Computed values

[TPSS] TaBiBa2O6 [P4/mmm]: mean atomic volume = 16.0 Å^3/atom
[LDA (VWN)] SnTlIn2Ti12 [P-6m2]: density of states within about 0.4 eV of the Fermi energy = 1.229 states/eV per atom
[SevenNet-0 (machine-learned potential)] LuAlO3 [P-3m1]: mean atomic volume = 10.7 Å^3/atom
[GGA-PBEsol] Ti2CN [P4/mmm], at a pressure of 6 GPa: mean atomic volume = 9.4 Å^3/atom
[GGA-PBE] Zn4SSe2Te [P3m1]: bulk elastic modulus = 55 GPa
[DFT-LDA] CdBaAsF [P4/nmm], +3% [001] uniaxial strain: m_e* = 0.25 m_0
[r²SCAN+rVV10] NbO2 (niobium dioxide) [R-3m]: density of states within about 0.2 eV of the Fermi energy = 0.782 states/eV per atom, mean Fermi velocity ⟨v_F⟩ = 2.900 10⁵ m/s
[GGA-PBEsol] In3P2Sb [P3m1]: G_VRH = 25.43 GPa, Hill-averaged Young's modulus = 66.17 GPa, C11 = 93.03 GPa, C12 = 39.05 GPa, C13 = 32.41 GPa, C33 = 105.5 GPa
[HSE06+D3(BJ)-ATM] Mg4As2O9 [P-3c1], P-3c1-type order, 50% pairs of dissimilar atoms: calculated E_g = 4.91 eV
[r²SCAN] Se (selenium) [P3121] (remark: doubtful: it relaxed to a cell whose proportions differ from the given one's by over 8%): Debye characteristic temperature from elastic data = 142.3 K; vs observed: Debye temperature = 150 K (hexagonal)
[HSE] W3VS5Se3 [P3m1]: largest single-site spin moment (m_max) = 1.183 μB
[TPSS] SnSiO4 [P2] (remark: doubtful: it includes the strain energy of another functional's geometry): ΔH_f = -2.12 eV per atom
[GGA-PBE] GeSiCSn [P3m1], +0.8% biaxial strain in the (0001) plane: mean atomic volume = 19.3 Å^3/atom
[MACE-MPA-0 (machine-learned potential)] CaGe2 (calcium digermanide) [Cmmm]: energy relative to the P63mc phase = 83.49 meV/atom
[HSE06@PBE] RbLaS2 [R-3m], -2.4% biaxial strain in the (10-10) plane: calculated minimum direct energy gap = 3.698 eV
[GGA-PBE] Fe3Li2TeO8 [P63mc], at a pressure of 3 GPa: mean atomic volume = 10.5 Å^3/atom
[PBEsol+U] MnFeP2O6 [Cm], on the lattice of MnFeAs2O6: largest single-site spin moment (m_max) = 4.326 μB
[DFT-LDA] ordered Cd0.5Zn0.5S0.5Se0.5 [R3m]: bulk elastic modulus = 69 GPa
[GGA-PBE] InPbO3 [Pm-3m] (remark: doubtful): density of states within about 0.4 eV of the Fermi energy = 0.725 states/eV per atom
[GGA-PBE] SrCaCu2Bi4 [P4mm] (remark: doubtful): density of states within about 0.2 eV of the Fermi energy = 0.483 states/eV per atom
[DFT-LDA] Ti2SiN [R-3m], +2.25% biaxial strain in the (11-20) plane: density of states within about 0.2 eV of the Fermi energy = 0.649 states/eV per atom, mean Fermi velocity ⟨v_F⟩ = 3.966 10⁵ m/s
[GGA-PBE] In2GaS3 [Immm], -0.75% biaxial strain in the (001) plane: calculated E_g = 0.00 eV
[r²SCAN] SnPdNi2 [Fm-3m]: mean atomic volume = 13.7 Å^3/atom
[GGA-PBEsol] Na4AgAlSn2 [C2/m], -1% uniaxial strain along [001]: maximum distance from Ag to its first-shell neighbors = 2.762 Å, average transverse strain = 0.241 %
[CHGNet 0.3.0 (machine-learned potential)] Ge2BiSbTe5 [Cm], ε_biax = +3% in the (010) plane: mean atomic volume = 33.3 Å^3/atom
[GGA-PBE] ordered Si0.5Ge0.125Sn0.375 [Cm], ε_biax = +1.2% in the (001) plane: density of states within about 0.2 eV of the Fermi energy = 0.033 states/eV per atom, ΔE vs. the undeformed cell = 2.335 meV/atom, avg. in-plane stress (+ = tension) = 1.186 GPa
[GGA-PBEsol] zinc-blende SiGe [F-43m], at 4 GPa (remark: without LO-TO splitting): ω_max(Γ) = 428 cm⁻¹; vs observed: Si0.5Ge0.5 (diamond-type random alloy, Fd-3m): highest zone-centre phonon = 490 cm⁻¹ (film, 300 K, Raman scattering)
[HSE] AlAgSeS [I212121]: calculated minimum direct energy gap = 2.697 eV
[r²SCAN] AlZn [Cm]: density of states within about 0.2 eV of the Fermi energy = 0.297 states/eV per atom
[rSCAN] Bi2FeS4 [Pnma], at a pressure of 3 GPa (remark: doubtful): calculated minimum direct energy gap = 0.679 eV
[WC] NiCu [Cmmm], at 6 GPa: mean Fermi velocity ⟨v_F⟩ = 3.323 10⁵ m/s
[PET-OMat-S (machine-learned potential)] TaVCN [P31m], -0.75% uniaxial strain along [11-20]: ΔE vs. the undeformed cell = 0.914 meV/atom, axial stress under uniaxial loading (tensile positive) = -3.944 GPa